Relaxed structures from a DFT study of W on Al's site in Al2O3 (R-3c)

They can include metastable forms and reference structures, such as a clean host or a free molecule. Learned potentials proposed many of the starting structures, and made any amorphous part.

A periodic cell (Al75O114W, charge -4, atomic moments summing to 1 μB), relaxed in r2SCAN:
190
Lattice="7.1392 9.6176 4.3319 11.8987 -1.3739 -4.3319 -4.7595 10.9915 -4.3319" pbc="T T T"
O 7.951 7.895 -7.592
O 8.119 11.071 -7.527
W 6.873 9.486 -6.674
Al 4.693 11.096 -6.383
Al 7.204 6.737 -6.269
Al 9.475 10.96 -6.233
O 8.8 4.189 -5.369
O 6.23 5.425 -5.392
O 11.007 5.469 -5.394
O 8.855 6.691 -5.392
O 4.099 6.795 -5.42
O 1.649 8.346 -5.404
O 11.167 8.326 -5.384
O 3.721 9.718 -5.39
O 11.159 10.854 -5.381
O 4.014 12.533 -5.379
O 8.803 12.479 -5.382
O 10.998 13.717 -5.384
O 6.23 13.793 -5.358
O 8.819 15.007 -5.398
O 8.636 9.59 -5.315
O 1.552 10.879 -5.317
O 6.299 11.012 -5.311
O 6.676 8.056 -5.13
Al 4.927 8.44 -5.032
Al 11.901 4.082 -4.567
Al 2.374 12.343 -4.553
Al 9.599 16.514 -4.565
Al 7.134 4.091 -4.527
Al 0.019 8.239 -4.548
Al 9.529 8.2 -4.526
Al 11.904 12.332 -4.546
Al 7.139 12.398 -4.547
Al 11.92 1.353 -4.141
Al 9.525 5.473 -4.075
Al 4.789 5.556 -4.054
Al -2.364 9.585 -4.065
Al 11.897 9.588 -4.07
Al 4.761 13.733 -4.071
Al 9.54 13.74 -4.089
Al 2.396 9.589 -4.047
Al 7.191 9.602 -4.016
Al 12.143 17.93 -3.696
O 9.93 -0.918 -3.493
O 5.493 9.483 -3.308
O 7.904 13.632 -3.255
O 12.868 16.26 -3.283
O 10.279 1.415 -3.22
O 7.832 2.901 -3.181
O 12.637 2.878 -3.233
O 5.669 4.126 -3.211
O 10.453 4.151 -3.218
O 3.133 5.387 -3.244
O 7.879 5.389 -3.218
O 12.639 5.374 -3.227
O 0.745 6.972 -3.241
O 10.255 6.957 -3.218
O -1.425 8.219 -3.229
O 3.256 8.234 -3.194
O 12.783 8.202 -3.236
O 0.727 9.49 -3.215
O 10.268 9.492 -3.198
O -1.651 11.072 -3.211
O 3.109 11.098 -3.223
O 7.886 11.108 -3.212
O 12.608 11.069 -3.22
O 0.921 12.36 -3.205
O 5.685 12.392 -3.187
O 10.439 12.354 -3.221
O -1.6 13.616 -3.181
O 3.109 13.619 -3.226
O 12.644 13.555 -3.232
O 15.058 15.085 -3.217
O 5.506 15.237 -3.247
O 10.273 15.215 -3.23
O 8.103 16.499 -3.249
O 10.297 17.764 -3.214
O 7.837 0.114 -3.057
O 5.517 6.901 -3.129
O 8.118 8.24 -3.144
Al 14.282 2.722 -2.399
Al 4.735 2.765 -2.37
Al 9.526 2.792 -2.383
Al -2.334 6.825 -2.383
Al 11.896 6.841 -2.387
Al 2.391 6.855 -2.393
Al 7.146 6.858 -2.364
Al -0.007 10.979 -2.379
Al 4.774 10.958 -2.383
Al 9.52 10.981 -2.37
Al 11.917 15.035 -2.387
Al 2.395 15.086 -2.378
Al 7.191 15.132 -2.432
Al 9.482 19.269 -2.366
Al 14.239 10.955 -2.337
Al 4.754 8.204 -2.028
Al 4.729 0.01 -1.88
Al 2.342 4.082 -1.894
Al 7.132 4.116 -1.889
Al 11.929 4.117 -1.914
Al 0.009 8.224 -1.908
Al 9.522 8.236 -1.878
Al 14.238 8.229 -1.949
Al 2.39 12.331 -1.903
Al 11.882 12.345 -1.9
Al 16.608 12.275 -1.872
Al 7.134 12.367 -1.89
Al 4.784 16.438 -1.903
Al 0.015 16.463 -1.907
Al 9.568 16.505 -1.914
O 15.867 8.153 -1.223
O 6.486 13.95 -1.194
O -0.734 4.002 -1.11
O 4.04 4.009 -1.068
O 8.792 4.033 -1.056
O 1.651 5.6 -1.074
O 11.184 5.604 -1.064
O 15.93 5.552 -1.11
O 3.837 6.849 -1.064
O 13.357 6.862 -1.062
O 1.636 8.111 -1.06
O 6.418 8.101 -1.069
O 4.044 9.696 -1.087
O 13.482 9.7 -1.073
O 6.235 10.92 -1.123
O 1.442 10.959 -1.076
O 10.954 10.984 -1.052
O 4.028 12.214 -1.071
O 8.791 12.264 -1.057
O 11.167 13.85 -1.076
O 3.881 15.041 -1.066
O 8.654 15.142 -1.082
O 1.689 16.307 -1.083
O 6.444 16.396 -1.086
O 4.054 17.911 -1.089
O 6.224 19.211 -1.059
O 4.014 1.484 -1.039
O 6.206 2.736 -1.049
O 1.55 2.78 -0.987
O 6.432 5.574 -1.017
O 8.612 6.854 -1.037
O 11.162 8.118 -1.048
O 8.792 9.722 -1.04
O 13.48 12.251 -1.029
O 1.665 13.802 -1.046
O 15.557 11.053 -0.896
Al 16.745 9.643 -0.693
Al 2.352 1.38 -0.196
Al 4.76 5.491 -0.221
Al 9.534 5.492 -0.21
Al 2.399 9.582 -0.246
Al 7.112 9.579 -0.212
Al 11.875 9.609 -0.203
Al 4.917 13.666 -0.237
Al 9.54 13.76 -0.214
Al 2.399 17.786 -0.237
Al 2.386 6.846 0.247
Al 7.158 15.124 0.227
Al 4.758 2.733 0.272
Al 7.136 6.85 0.278
Al 11.919 6.863 0.252
Al 4.744 10.997 0.334
Al 9.49 10.991 0.279
Al 14.227 11.001 0.338
Al 2.433 15.016 0.267
O 2.999 10.855 1.046
O 5.5 4.206 1.112
O 3.307 5.458 1.083
O 8.077 5.473 1.114
O 5.497 6.727 1.117
O 10.27 6.744 1.095
O 3.089 8.318 1.069
O 7.893 8.324 1.116
O 12.595 8.349 1.116
O 5.703 9.513 1.077
O 10.417 9.607 1.115
O 7.837 10.877 1.084
O 12.554 10.892 1.116
O 10.244 12.471 1.098
O 3.318 13.66 1.148
O 8.111 13.775 1.074
O 5.522 15.039 1.077
Al 6.834 12.443 1.489
O 5.162 11.803 1.917
Al 4.736 8.216 2.024
Al 9.531 8.204 1.959
Al 7.177 9.596 2.458
O 6.228 8.209 3.317
O 8.834 9.453 3.283
O 6.641 10.958 3.442

A periodic cell (Al31O48W, charge -1, atomic moments summing to 1.9 μB), relaxed in r2SCAN with forces of up to 0.14 eV/Å left:
80
Lattice="-4.7595 -8.2436 0 -9.5189 0 0 -4.7595 -2.7479 -8.6638" pbc="T T T"
Al -14.254 -8.212 -8.444
Al -9.512 -8.13 -8.446
Al -11.796 -4.116 -8.446
Al -7.178 -4.145 -8.446
O -13.39 -9.559 -7.596
O -8.439 -9.361 -7.625
O -15.853 -8.285 -7.597
O -11.157 -8.319 -7.586
O -13.52 -6.789 -7.597
O -8.75 -6.689 -7.608
O -10.93 -5.496 -7.608
O -6.19 -5.476 -7.586
O -13.399 -4.429 -7.625
O -8.805 -4.204 -7.607
O -11.137 -2.594 -7.587
O -6.647 -2.599 -7.627
W -4.736 -2.715 -6.862
Al -11.878 -6.844 -6.736
Al -7.108 -6.838 -6.736
Al -9.499 -2.71 -6.736
Al -9.495 -5.463 -6.282
Al -11.941 -9.559 -6.246
Al -16.578 -9.541 -6.247
Al -14.244 -5.535 -6.247
O -7.87 -8.083 -5.454
O -12.575 -5.563 -5.454
O -8.04 -2.747 -5.454
O -14.962 -9.698 -5.42
O -10.294 -9.639 -5.39
O -12.615 -8.083 -5.419
O -15.186 -6.857 -5.42
O -10.411 -6.829 -5.434
O -7.854 -5.576 -5.434
O -5.481 -4.07 -5.392
O -10.22 -3.988 -5.435
O -12.709 -2.684 -5.392
Al -9.499 -8.191 -4.582
Al -11.855 -4.096 -4.583
Al -7.13 -4.104 -4.583
Al -14.254 -8.211 -4.379
Al -11.884 -6.834 -4.112
Al -7.113 -6.848 -4.112
Al -9.486 -2.709 -4.112
Al -4.735 -2.715 -4.109
O -6.272 -8.213 -3.335
O -13.487 -6.878 -3.336
O -8.779 -6.941 -3.276
O -11.133 -5.343 -3.277
O -8.573 -4.105 -3.277
O -3.811 -4.082 -3.276
O -6.381 -2.833 -3.275
O -8.725 -1.297 -3.336
O -4.013 -1.231 -3.275
O -10.957 -8.199 -3.25
O -6.395 -5.361 -3.25
O -11.132 -2.83 -3.249
Al -4.715 -5.532 -2.46
Al -7.185 -1.326 -2.46
Al -2.306 -1.29 -2.46
Al -9.495 -5.464 -2.437
Al -9.505 -8.229 -1.965
Al -11.885 -4.073 -1.966
Al -7.096 -4.089 -1.966
O -12.523 -8.311 -1.055
O -7.862 -8.325 -1.132
O -10.208 -6.725 -1.109
O -5.516 -6.664 -1.055
O -8.047 -5.451 -1.109
O -12.788 -5.448 -1.133
O -10.23 -4.217 -1.109
O -5.459 -4.192 -1.104
O -7.836 -2.62 -1.133
O -3.097 -2.606 -1.104
O -10.446 -1.419 -1.055
O -5.651 -1.352 -1.105
Al -14.254 -8.212 -0.75
Al -4.736 -2.716 -0.275
Al -11.816 -6.768 -0.245
Al -7.205 -6.822 -0.245
Al -9.464 -2.802 -0.245

A periodic cell (Al31O48W, charge -3), relaxed in r2SCAN with forces of up to 0.28 eV/Å left:
80
Lattice="-4.7595 -8.2436 0 -9.5189 0 0 -4.7595 -2.7479 -8.6638" pbc="T T T"
Al -14.25 -8.211 -8.457
Al -9.525 -8.226 -8.391
Al -11.859 -4.065 -8.4
Al -7.114 -4.122 -8.407
O -13.425 -9.541 -7.607
O -8.32 -9.269 -7.584
O -15.808 -8.26 -7.606
O -11.191 -8.289 -7.593
O -13.52 -6.827 -7.608
O -8.768 -6.702 -7.602
O -10.934 -5.479 -7.602
O -6.205 -5.51 -7.593
O -13.381 -4.554 -7.605
O -8.795 -4.217 -7.603
O -11.095 -2.587 -7.592
O -6.775 -2.569 -7.601
W -4.733 -2.7 -6.93
Al -7.108 -6.866 -6.749
Al -11.905 -6.829 -6.747
Al -9.471 -2.697 -6.748
Al -11.882 -9.578 -6.254
Al -14.259 -5.474 -6.255
Al -9.497 -5.464 -6.294
Al -16.61 -9.577 -6.246
O -14.97 -9.699 -5.419
O -12.607 -8.093 -5.421
O -7.858 -8.073 -5.437
O -15.18 -6.842 -5.421
O -10.41 -6.822 -5.432
O -12.575 -5.572 -5.442
O -7.86 -5.576 -5.434
O -5.508 -4.072 -5.359
O -10.216 -3.992 -5.433
O -12.685 -2.7 -5.355
O -8.05 -2.743 -5.44
O -10.288 -9.606 -5.349
Al -9.491 -8.186 -4.576
Al -11.856 -4.1 -4.578
Al -7.134 -4.1 -4.579
Al -14.252 -8.21 -4.394
Al -4.735 -2.713 -4.161
Al -11.884 -6.841 -4.121
Al -7.105 -6.843 -4.121
Al -9.491 -2.705 -4.12
O -6.275 -8.219 -3.356
O -13.489 -6.871 -3.356
O -8.718 -1.298 -3.353
O -8.776 -6.935 -3.282
O -6.405 -5.356 -3.252
O -11.131 -5.348 -3.282
O -8.579 -4.106 -3.283
O -3.817 -4.084 -3.268
O -6.379 -2.827 -3.267
O -4.009 -1.234 -3.267
O -10.95 -8.191 -3.246
O -11.128 -2.84 -3.246
Al -9.495 -5.465 -2.436
Al -4.719 -5.538 -2.445
Al -7.189 -1.322 -2.445
Al -2.299 -1.288 -2.447
Al -9.508 -8.241 -1.96
Al -11.895 -4.07 -1.96
Al -7.086 -4.086 -1.961
O -7.863 -8.319 -1.151
O -7.845 -2.625 -1.152
O -12.503 -8.298 -1.113
O -10.209 -6.724 -1.123
O -5.546 -6.656 -1.126
O -12.783 -5.459 -1.148
O -8.048 -5.455 -1.124
O -10.228 -4.217 -1.125
O -5.461 -4.2 -1.094
O -3.097 -2.61 -1.093
O -10.445 -1.439 -1.11
O -5.654 -1.353 -1.094
Al -14.255 -8.207 -0.682
Al -4.74 -2.723 -0.262
Al -11.818 -6.771 -0.23
Al -7.201 -6.83 -0.235
Al -9.464 -2.797 -0.237

A periodic cell (Al31O48W, charge -2, atomic moments summing to 0.9 μB), relaxed in r2SCAN with forces of up to 0.37 eV/Å left:
80
Lattice="-4.7595 -8.2436 0 -9.5189 0 0 -4.7595 -2.7479 -8.6638" pbc="T T T"
Al -14.275 -8.213 -8.407
Al -9.516 -8.241 -8.382
Al -11.872 -4.096 -8.434
Al -7.151 -4.107 -8.401
O -13.445 -4.375 -7.695
O -13.397 -9.578 -7.567
O -8.453 -9.462 -7.607
O -15.884 -8.28 -7.565
O -11.186 -8.323 -7.576
O -13.552 -6.776 -7.572
O -8.79 -6.73 -7.571
O -10.973 -5.489 -7.575
O -6.23 -5.481 -7.595
O -8.813 -4.23 -7.569
O -11.112 -2.605 -7.632
O -6.608 -2.612 -7.571
Al -11.932 -6.85 -6.725
Al -7.13 -6.816 -6.711
Al -9.522 -2.728 -6.724
W -4.722 -2.786 -6.482
Al -16.601 -9.519 -6.289
Al -11.933 -9.595 -6.243
Al -9.553 -5.487 -6.248
Al -14.286 -5.349 -6.218
O -14.957 -9.661 -5.414
O -12.662 -8.086 -5.396
O -7.875 -8.086 -5.394
O -15.216 -6.843 -5.393
O -10.463 -6.833 -5.39
O -12.626 -5.607 -5.391
O -7.959 -5.629 -5.373
O -10.239 -4 -5.398
O -8.12 -2.717 -5.377
O -10.448 -9.527 -5.263
O -5.805 -4.237 -5.293
O -12.426 -2.601 -5.349
Al -14.288 -8.192 -4.561
Al -11.93 -4.089 -4.595
Al -9.531 -8.198 -4.545
Al -7.308 -4.129 -4.516
Al -7.15 -6.852 -4.078
Al -11.914 -6.842 -4.077
Al -4.856 -2.757 -4.081
Al -9.568 -2.695 -4.084
O -3.858 -4.099 -3.251
O -11.016 -8.183 -3.175
O -6.236 -8.226 -3.228
O -13.573 -6.952 -3.226
O -8.812 -6.962 -3.23
O -11.184 -5.357 -3.235
O -8.657 -4.108 -3.228
O -6.466 -2.858 -3.209
O -11.148 -2.833 -3.17
O -8.81 -1.226 -3.223
O -4.065 -1.244 -3.234
O -6.473 -5.412 -3.146
Al -9.547 -5.483 -2.383
Al -4.777 -5.472 -2.384
Al -7.163 -1.363 -2.393
Al -2.41 -1.353 -2.397
Al -14.297 -8.231 -1.885
Al -9.546 -8.226 -1.917
Al -11.901 -4.091 -1.932
Al -7.146 -4.122 -1.899
O -12.632 -8.333 -1.08
O -7.901 -8.337 -1.092
O -10.258 -6.728 -1.078
O -12.817 -5.462 -1.105
O -8.079 -5.483 -1.063
O -10.254 -4.218 -1.074
O -5.491 -4.222 -1.067
O -7.871 -2.648 -1.117
O -3.13 -2.62 -1.075
O -10.463 -1.351 -1.057
O -5.681 -1.373 -1.077
O -5.491 -6.75 -1.036
Al -7.164 -6.865 -0.21
Al -11.899 -6.836 -0.241
Al -9.504 -2.742 -0.222
Al -4.762 -2.746 -0.221

A periodic cell (Al31O48W, charge -5), relaxed in r2SCAN with forces of up to 0.62 eV/Å left:
80
Lattice="-4.7595 -8.2436 0 -9.5189 0 0 -4.7595 -2.7479 -8.6638" pbc="T T T"
Al -9.552 -8.206 -8.486
Al -14.293 -8.305 -8.356
Al -7.135 -4.102 -8.444
Al -12.089 -3.895 -7.91
O -8.609 -9.463 -7.77
O -13.681 -4.64 -7.794
O -10.894 -2.599 -7.779
O -6.352 -5.604 -7.678
O -13.302 -9.624 -7.614
O -15.944 -8.377 -7.561
O -11.165 -8.321 -7.616
O -8.865 -6.733 -7.612
O -11.04 -5.456 -7.571
O -8.791 -4.248 -7.602
O -6.481 -2.608 -7.587
O -13.547 -6.973 -7.459
Al -7.207 -6.939 -6.783
Al -11.923 -6.903 -6.722
Al -9.451 -2.719 -6.743
W -4.44 -2.857 -6.532
Al -14.355 -5.609 -6.402
Al -11.857 -9.645 -6.285
Al -9.551 -5.476 -6.284
Al -16.69 -9.731 -5.94
O -14.841 -9.635 -5.563
O -5.681 -4.301 -5.483
O -10.266 -4.003 -5.457
O -8.05 -2.767 -5.453
O -10.317 -9.569 -5.384
O -12.568 -8.166 -5.385
O -7.893 -8.109 -5.389
O -15.233 -6.931 -5.421
O -10.437 -6.832 -5.411
O -12.662 -5.711 -5.41
O -7.929 -5.656 -5.438
Al -12.254 -3.91 -5.087
Al -14.216 -8.251 -4.596
Al -7.206 -4.146 -4.624
Al -9.549 -8.21 -4.541
O -11.671 -2.362 -4.255
Al -7.134 -6.88 -4.123
Al -11.88 -6.8 -4.078
Al -4.781 -2.73 -4.111
Al -9.737 -2.777 -4.028
O -6.212 -8.24 -3.267
O -13.55 -6.96 -3.259
O -8.783 -6.984 -3.261
O -6.415 -5.418 -3.254
O -8.608 -4.209 -3.331
O -6.427 -2.886 -3.318
O -8.797 -1.231 -3.266
O -11.014 -8.201 -3.221
O -11.129 -5.398 -3.192
O -3.832 -4.104 -3.236
O -4.099 -1.218 -3.246
Al -2.356 -1.489 -2.569
Al -9.515 -5.544 -2.366
Al -4.745 -5.465 -2.438
O -10.599 -2.874 -2.43
Al -7.16 -1.4 -2.322
Al -11.845 -4.166 -1.963
Al -7.16 -4.167 -2
Al -9.538 -8.279 -1.916
Al -14.279 -8.2 -1.918
O -7.948 -2.744 -1.281
O -5.668 -1.432 -1.195
O -12.645 -8.37 -1.057
O -7.908 -8.35 -1.1
O -10.239 -6.804 -1.102
O -5.518 -6.706 -1.149
O -12.821 -5.47 -1.14
O -8.023 -5.542 -1.124
O -5.517 -4.211 -1.113
O -3.147 -2.634 -1.134
O -10.467 -1.143 -0.964
O -10.222 -4.449 -0.938
Al -9.636 -2.739 -0.629
Al -4.816 -2.697 -0.272
Al -11.902 -6.859 -0.173
Al -7.136 -6.901 -0.25

A periodic cell (Al75O114W, charge -5), relaxed in r2SCAN:
190
Lattice="7.1392 9.6176 4.3319 11.8987 -1.3739 -4.3319 -4.7595 10.9915 -4.3319" pbc="T T T"
O 7.703 7.696 -7.782
O 8.231 11.178 -7.574
O 5.405 9.746 -7.511
W 7.393 9.44 -6.513
Al 7.064 6.717 -6.399
Al 9.631 11.149 -6.291
Al 4.814 10.973 -6.235
O 6.151 8 -5.538
O 6.166 5.396 -5.411
O 10.992 5.488 -5.412
O 8.765 6.578 -5.394
O 3.944 6.693 -5.376
O 1.629 8.368 -5.407
O 11.1 8.396 -5.426
O 3.816 9.627 -5.393
O 1.656 10.906 -5.396
O 11.281 10.938 -5.426
O 4.055 12.485 -5.393
O 8.822 12.614 -5.414
O 6.241 13.772 -5.391
O 11.023 13.774 -5.378
O 8.801 15.058 -5.41
O 8.842 4.13 -5.332
O 6.404 11.018 -5.334
Al 9.174 8.328 -5.121
O 8.89 10.12 -5.094
Al 7.167 4.109 -4.565
Al 11.894 4.132 -4.557
Al 4.72 8.199 -4.59
Al -0.075 8.3 -4.569
Al 2.407 12.379 -4.56
Al 9.558 16.511 -4.582
Al 7.184 12.422 -4.542
Al 11.945 12.367 -4.541
Al 11.925 1.387 -4.057
Al 4.764 5.481 -4.094
Al 9.538 5.536 -4.051
Al 2.368 9.626 -4.104
Al 11.821 9.599 -4.068
Al 7.196 9.687 -4.06
Al 4.786 13.751 -4.08
Al 9.542 13.752 -4.092
Al 11.922 17.89 -4.129
Al -2.606 9.825 -3.592
O 12.673 16.343 -3.36
O 3.088 5.38 -3.256
O 0.696 7.004 -3.255
O 3.281 8.259 -3.274
O 8.087 8.253 -3.295
O 12.816 8.253 -3.254
O 5.501 9.5 -3.271
O -1.467 11.263 -3.305
O 0.986 12.406 -3.251
O 8.047 0.046 -3.191
O 10.269 1.286 -3.231
O 7.874 2.854 -3.217
O 12.632 2.902 -3.241
O 5.687 4.11 -3.241
O 10.457 4.127 -3.226
O 7.87 5.377 -3.237
O 12.632 5.4 -3.249
O 5.465 6.95 -3.206
O 10.293 6.923 -3.174
O -1.5 8.28 -3.219
O 0.726 9.526 -3.241
O 3.129 11.096 -3.238
O 12.64 11.074 -3.22
O 5.684 12.398 -3.197
O 10.436 12.362 -3.236
O 3.15 13.617 -3.232
O 12.615 13.552 -3.196
O 7.887 13.653 -3.231
O -1.548 13.753 -3.23
O 5.537 15.209 -3.24
O 10.207 15.212 -3.237
O 8.06 16.501 -3.229
O 10.237 17.737 -3.239
O 10.338 9.563 -3.089
O 7.846 11.166 -3.146
O 15.029 14.961 -3.086
Al 4.774 2.764 -2.39
Al 9.536 2.75 -2.39
Al 14.297 2.825 -2.397
Al -2.39 6.814 -2.368
Al 2.339 6.897 -2.442
Al 7.165 6.897 -2.39
Al 11.912 6.885 -2.393
Al 14.28 10.946 -2.38
Al 0.061 11.041 -2.393
Al 4.787 10.976 -2.402
Al 9.529 10.994 -2.374
Al 7.157 15.122 -2.392
Al 11.849 15.077 -2.41
Al 9.543 19.245 -2.407
Al 2.435 15.081 -2.346
Al 9.559 8.245 -2.041
Al 4.769 0.015 -1.918
Al 7.163 4.143 -1.919
Al 11.911 4.147 -1.918
Al 2.413 4.158 -1.911
Al 4.771 8.228 -1.928
Al 14.335 8.223 -1.905
Al -0.048 8.279 -1.913
Al 2.418 12.342 -1.914
Al 11.912 12.345 -1.903
Al 16.671 12.321 -1.889
Al 7.145 12.365 -1.89
Al 0.122 16.481 -1.876
Al 4.779 16.456 -1.949
Al 9.496 16.502 -1.925
O 3.721 6.884 -1.204
O 4.016 17.889 -1.216
O 4.068 1.548 -1.094
O 1.503 2.791 -1.093
O 6.254 2.776 -1.062
O -0.706 4.019 -1.067
O 8.823 4.012 -1.086
O 4.074 4.077 -1.078
O 1.619 5.619 -1.097
O 6.446 5.611 -1.09
O 11.199 5.599 -1.053
O 15.927 5.613 -1.147
O 8.615 6.89 -1.089
O 13.367 6.871 -1.082
O 11.193 8.128 -1.057
O 1.6 8.157 -1.093
O 6.455 8.177 -1.137
O 4.032 9.711 -1.086
O 8.812 9.748 -1.07
O 13.549 9.724 -1.078
O 1.478 10.97 -1.094
O 6.228 10.982 -1.054
O 15.751 10.963 -1.051
O 4.059 12.222 -1.064
O 13.571 12.231 -1.06
O 6.43 13.841 -1.055
O 11.14 13.815 -1.074
O 3.908 15.048 -1.083
O 8.583 15.116 -1.071
O 6.41 16.373 -1.064
O 6.279 19.248 -1.14
O 15.86 8.189 -0.991
O 10.997 11.025 -1.016
O 8.795 12.268 -1.044
O 1.707 13.768 -1.039
O 1.704 16.144 -0.919
Al 2.289 17.9 -0.635
Al 4.75 5.665 -0.251
Al 2.426 1.414 -0.243
Al 9.531 5.531 -0.249
Al 2.361 9.616 -0.228
Al 7.186 9.596 -0.218
Al 11.902 9.611 -0.229
Al 16.678 9.582 -0.192
Al 4.786 13.706 -0.213
Al 9.513 13.743 -0.22
Al 2.363 6.878 0.214
Al 11.906 6.882 0.247
Al 7.135 15.128 0.246
Al 4.822 2.834 0.253
Al 7.107 6.842 0.349
Al 4.781 10.954 0.259
Al 9.535 10.983 0.268
Al 14.294 10.986 0.259
Al 2.408 15.038 0.323
O 8.127 5.402 1.038
O 5.552 4.271 1.138
O 3.261 5.508 1.056
O 10.279 6.751 1.075
O 3.063 8.372 1.06
O 7.936 8.415 1.08
O 12.665 8.372 1.07
O 5.697 9.586 1.078
O 10.46 9.632 1.114
O 3.125 10.868 1.086
O 7.884 10.907 1.115
O 12.647 10.894 1.102
O 5.517 12.449 1.103
O 10.257 12.491 1.107
O 3.336 13.653 1.108
O 8.062 13.757 1.09
O 5.513 14.967 1.11
Al 4.845 7.942 1.534
O 6.224 6.796 1.949
Al 9.543 8.224 2.049
Al 7.17 12.383 1.958
Al 7.142 9.648 2.462
O 8.81 9.521 3.323
O 6.44 11.161 3.279
O 6.222 8.511 3.437

A periodic cell (Al31O48W, charge -4, atomic moments summing to 0.9 μB), relaxed in r2SCAN with forces of up to 0.29 eV/Å left:
80
Lattice="-4.7595 -8.2436 0 -9.5189 0 0 -4.7595 -2.7479 -8.6638" pbc="T T T"
Al -9.568 -8.214 -8.497
Al -11.93 -4.135 -8.473
Al -7.149 -4.079 -8.47
Al -14.335 -8.276 -8.389
O -8.654 -9.514 -7.79
O -11.078 -2.693 -7.762
O -6.289 -5.562 -7.693
O -13.542 -4.459 -7.741
O -13.393 -9.604 -7.602
O -15.965 -8.374 -7.566
O -11.205 -8.319 -7.645
O -13.571 -6.849 -7.574
O -8.834 -6.742 -7.622
O -11.006 -5.511 -7.613
O -8.818 -4.241 -7.611
O -6.551 -2.587 -7.605
Al -11.938 -6.894 -6.755
Al -7.187 -6.914 -6.779
Al -9.568 -2.724 -6.775
W -4.538 -2.784 -6.511
Al -14.331 -5.551 -6.381
Al -11.94 -9.634 -6.3
Al -9.567 -5.472 -6.286
Al -16.797 -9.708 -5.891
O -14.937 -9.686 -5.498
O -15.246 -6.905 -5.45
O -12.673 -5.673 -5.453
O -5.714 -4.258 -5.54
O -10.327 -3.991 -5.45
O -10.409 -9.546 -5.395
O -12.649 -8.129 -5.445
O -7.937 -8.068 -5.385
O -10.474 -6.826 -5.433
O -7.942 -5.626 -5.445
O -8.116 -2.764 -5.438
Al -12.254 -3.881 -5.136
Al -14.271 -8.24 -4.609
Al -7.189 -4.129 -4.623
Al -9.601 -8.194 -4.542
O -12.005 -2.285 -4.253
Al -7.167 -6.861 -4.116
Al -11.916 -6.768 -4.098
Al -9.615 -2.781 -4.072
Al -4.654 -2.69 -4.033
O -6.228 -8.235 -3.273
O -13.577 -6.96 -3.286
O -8.81 -6.948 -3.255
O -6.421 -5.402 -3.267
O -8.574 -4.171 -3.304
O -6.403 -2.863 -3.315
O -8.787 -1.227 -3.302
O -11.052 -8.168 -3.24
O -11.138 -5.414 -3.202
O -3.847 -4.133 -3.224
O -4.187 -1.15 -3.173
O -10.652 -2.881 -2.629
Al -2.368 -1.492 -2.593
Al -7.159 -1.368 -2.466
Al -9.529 -5.504 -2.383
Al -4.757 -5.483 -2.439
Al -11.846 -4.159 -2.013
Al -7.152 -4.144 -1.995
Al -14.306 -8.219 -1.934
Al -9.556 -8.232 -1.896
O -5.54 -6.719 -1.16
O -7.904 -2.675 -1.196
O -3.14 -2.625 -1.15
O -12.651 -8.367 -1.122
O -7.923 -8.334 -1.093
O -10.262 -6.783 -1.073
O -12.829 -5.476 -1.137
O -8.051 -5.51 -1.122
O -5.516 -4.21 -1.121
O -5.727 -1.42 -1.138
O -10.245 -4.383 -0.979
O -10.453 -1.213 -0.982
Al -9.603 -2.754 -0.422
Al -7.165 -6.879 -0.26
Al -4.762 -2.737 -0.277
Al -11.928 -6.865 -0.169
